## BaIn$_{2}$ (Fd$\bar{3}$m, No. 227)
HISS results
calculated band gap: 0.0 eV

## wurtzite cadmium telluride (P6$_{3}$mc, No. 186)
bond-order (force field) results
remark: without LO-TO splitting
highest zone-center phonon: 185 cm-1
lab value: CdTe (F-43m): highest zone-centre phonon = 141 cm⁻¹ (Raman scattering)

## La2NiPtSi2 (Pc)
r²SCAN results
mean distance from Ni to its 3 nearest neighbours: 2.342 Å
mean distance from Pt to its 3 nearest neighbours: 2.486 Å

## Al$_{3}$LaPt$_{4}$ (R$\bar{3}$m, No. 166), under biaxial strain of +2.25% in the (11$\bar{2}$0) plane
HSE results
density of states within about 0.2 eV of the Fermi level: 0.229 states/eV per atom
energy relative to the unstrained cell: 11.02 meV/atom
mean in-plane stress, positive in tension: 4.227 GPa